K3Mg20In14 (Pm-3m): theory against experiment

Volume. Calculations give 24.96 Å³/atom with r2SCAN. Experiment gives 25.20 Å³/atom (293 K, diffraction).